crystal & space group & system & functional & remark & result & lab value \\
\hline
KHoS$_{2}$ & R-3m, #166 & carriers: electrons & PBEsol, with HSE06's band energies & - & electron mobility μ$_{e}$ along the most favorable axis, from full electron–phonon matrix elements 51 cm²/Vs; ab-plane electron mobility μ$_{e}$ for tetragonal, trigonal or hexagonal symmetry 51 cm²/Vs; electron mobility along the c axis 37 cm²/Vs; weighted electron mobility μ(m*$_{DOS}$/m$_{e}$)^(3/2) 71 cm²/Vs; electron momentum scattering time 14 fs; absolute value of the Seebeck coefficient S at n = 10¹⁸ cm⁻³ (n-type, same model) 490 uV/K & - \\
MgBe$_{3}$Te$_{4}$ & Pmn2$_{1}$, #31 & carriers: holes & a thermal average over PBEsol's bands (fitted to HSE06's, with spin-orbit coupling) & - & hole transport effective mass m*$_{σ}$ from HSE06 bands 0.480 m₀ & - \\
BeGeN2 & P-42c & temperature: 300 & DFT (r2SCAN) & - & lattice contribution to the c-axis thermal conductivity at room temperature from Boltzmann transport theory at the r2SCAN level 77.81 W/m-K & - \\
LiBa$_{4}$Ge$_{2}$ON$_{5}$ & P-1, #2 & (1 0 0)-oriented surface & DFT (r2SCAN) & - & surface formation energy 0.7 J/m² & - \\
LiMg2AlS4 & I-42m & - & DFT (r2SCAN) & - & E$_{f}$ -1.6 eV atom⁻¹ & - \\
Ga$_{2}$Sb$_{2}$Te$_{5}$ & P-3m1, #164 & - & r²SCAN+rVV10 & - & cell volume per atom 32 A^3/atom & - \\
beta-PbO2 & P42/mnm & (110) surface & DFT (r2SCAN) & - & surface formation energy 0.8 J/m² & - \\
Ba$_{3}$PdO$_{4}$ & Immm, #71 & - & r²SCAN+rVV10 & - & total magnetic moment per atom 0.0 μB/atom & - \\
cubic double perovskite strontium aluminum tantalate & - & - & hybrid DFT (HSE06) & - & calculated VBM–CBM gap 5.3 eV & - \\
Bi$_{2}$CoFeO$_{6}$ & R3, #146 & (01-12)-oriented surface & DFT (r2SCAN) & - & surface formation energy 0.8 J/m² & - \\
Ca$_{2}$CuZnAl$_{2}$Sb$_{2}$O$_{12}$ & P4$_{2}$/n, #86 & (0 0 1)-oriented surface & DFT (r2SCAN) & - & surface formation energy 2.1 J/m² & - \\
GaAlSb2 & P-4m2 & - & r²SCAN+rVV10 & - & density 4.90 g cm⁻³; signed distance to the hull of all other phases (positive above) 4 meV per atom; cohesion energy 3.31 eV atom⁻¹ & - \\
Cs2RbHf3Ge3SbO16 & Pc & - & r²SCANh & - & E$_{f}$ -2.6 eV atom⁻¹ & - \\
NaAg$_{3}$Bi$_{2}$Ni$_{4}$V$_{6}$O$_{24}$ & C2/c, #15 & - & r²SCAN+U & - & bulk modulus 116 GPa & - \\
Ba3SiTe5 & Pnma & - & hybrid DFT (HSE06) & - & calculated VBM–CBM gap 1.9 eV & - \\
Al$_{2}$SnSi$_{2}$O$_{8}$ & C2/c, #15 & - & DFT (r2SCAN) & - & total magnetic moment per atom 0.0 μB/atom & - \\
SrAc2O4 & I-42d & - & DFT (r2SCAN) & without LO-TO splitting & highest Γ-point phonon frequency 461 cm^-1 & - \\
PtAg$_{4}$ & I4/m, #87 & - & DFT (r2SCAN) & - & total magnetic moment per atom 0.0 μB/atom & - \\
ordered Mg$_{0.5}$Zn$_{0.5}$TiAl$_{2}$ & Pmmm, #47 & spin-orbit: if heavy & phonons alone in r²SCAN, at 300 K & - & intrinsic (phonon-limited) resistivity ρ$_{e}$-ph at room temperature (r²SCAN plus SOC correction, if any) 10.08 uOhm cm; r2SCAN electron mean free path at room temperature, including any spin-orbit correction 17.4 nm & - \\
2H-molybdenum ditelluride & P6$_{3}$/mmc, #194 & - & evGW0 & - & calculated VBM–CBM gap 1.1 eV & band gap = 1.0 eV (2H, indirect, bulk) \\
YZr$_{2}$N$_{3}$ & P-3m1, #164 & (01-12)-oriented surface & DFT (r2SCAN) & - & surface formation energy 1.4 J/m² & - \\
ordered In$_{0.2}$Ga$_{0.8}$N & I-4m2, #119 & - & DFT (r2SCAN) & - & calculated smallest direct gap 1.36 eV & In0.2Ga0.8N (alloy, P63mc): band gap = 2.58 eV (film, 51 nm, band-edge photoluminescence peak) \\
Cs$_{2}$TiSnW$_{2}$O$_{8}$(AsO$_{4}$)$_{2}$ & P1, #1 & (-1 1 2)-oriented surface & DFT (r2SCAN) & - & surface formation energy 0.4 J/m² & - \\
cadmium germanium nitride (CdGeN$_{2}$) & I-42d, #122 & temperature: 300 & Boltzmann equation in PET-MAD, on a structure that the potential relaxed and DFT didn't & - & wave-like tunneling fraction of κ$_{L}$ at room temperature from the Boltzmann transport equation with a machine learning potential 0.71 %; 4-phonon scattering normalised by total scattering for heat-transporting modes at room temperature (phonon Boltzmann equation, MLFF) 4.5 %; MLIP-BTE mean free path Λ$_{50}$ at 50% thermal conductivity accumulation at room temperature 285.5 nm; a-axis lattice thermal conductivity at room temperature (BTE, machine-learned potential) 26.82 W/m-K; lattice contribution to the thermal conductivity along b at room temperature (Boltzmann transport, ML interatomic potential) 26.82 W/m-K; lattice contribution to the c-axis thermal conductivity at room temperature from Boltzmann transport theory with a machine learning potential (MLP) 23.36 W/m-K & - \\